BaNi2As2 (space group C2/m), -1.2% biaxial strain in the (001) plane by DFT-PBE → calculated band gap 0.00 eV; vs experiment: unstrained BaNi2As2 (C2/m): band gap 0 eV (a metal, no gap)
dhcp La (space group No. 194), started as P63/mmc by DFT-PBE (remark: doubtful) → ⟨vF⟩ 2.340 10⁵ m/s